DFT results

compound & space group & case & method & remark & result & experiment \\
\hline
NaPVO$_4$ & C2/c & - & PBE+U & - & magnetic moment 0.00 μB/atom & - \\
Zr$_2$Ca$_3$O$_7$ & I4/mmm & - & DFT (PBEsol) & - & hole mass (harmonic mean over directions) 1.367 m_e & - \\
HfGe$_5$N$_8$ & R-3m & - & PET-OMat-S+D3(BJ) (machine-learned potential) & without LO-TO splitting & highest zone-center phonon 829 cm-1 & - \\
cinnabar-type cadmium(II) telluride & - & - & CHGNet 0.3.0+D3(BJ) (machine-learned potential) & doubtful: it relaxed to a cell whose proportions differ from the given one's by over 8% & volume 30.9 Å³/atom & CdTe (F-43m): volume 34.01 Å³/atom (diffraction) \\
Zr$_3$HfSe$_8$ & P-43m & - & PBE0@PBE & - & calculated smallest direct gap 2.243 eV & - \\
Mg3ZnO4 & Cmmm & -2% biaxial strain in the (001) plane & DFT (PBEsol) & - & energy relative to the unstrained cell 9.237 meV/atom; mean in-plane stress, positive in tension -7.807 GPa & - \\
Al$_2$CuPtNi$_2$ & P-4m2 & P = 20 GPa & DFT (PBEsol) & - & change in volume -10.94 % & - \\
FeCrB$_4$ & P-6m2 & +2% axial strain in the [1-100] direction & DFT-LDA & - & density of states within about 0.2 eV of the Fermi level 0.477 states/eV per atom & - \\
Ru5Ir & R32 & -1% uniaxial strain along [11-20] & r2SCAN meta-GGA & - & lattice constant a 4.699 Å; lattice constant c 12.88 Å; density 14.21 g/cm³; mean distance to the nearest neighbour 2.650 Å; shortest distance from Ru to its first shell of neighbours 2.648 Å; longest distance from Ru to its first shell of neighbours 2.724 Å & - \\
ZnMgTe$_2$ & P3m1 & - & HSE06 hybrid DFT & - & calculated smallest direct gap 2.152 eV & - \\
molybdenum tetraboride (MoB$_4$) & Immm & - & DFT (PBEsol) & - & density of states within about 0.4 eV of the Fermi level 0.093 states/eV per atom & - \\
ZnMg$_2$O$_3$ & P-3m1 & (0001) biaxial strain, ε = +2.4% & rigid-ion Morse (force field) & - & volume 9.7 Å³/atom & - \\
Ba2TiVS6 & P-3m1 & - & DFT (PBEsol) & - & formation energy -1.60 eV/atom & - \\
CuPt-ordered GaInSb$_2$ & - & P = 1 GPa & PET-OMAD-S+D3(BJ) (machine-learned potential) & without LO-TO splitting & highest zone-center phonon 217 cm-1 & - \\
W$_4$SSe$_7$ & Pm & shear strain of +1.2% between the [010] and [001] directions & HSE06@PBE & - & calculated band gap 1.26 eV & - \\
TaWSSe3 & P3m1 & - & PBE+D3(BJ) & - & volume 19.9 Å³/atom & - \\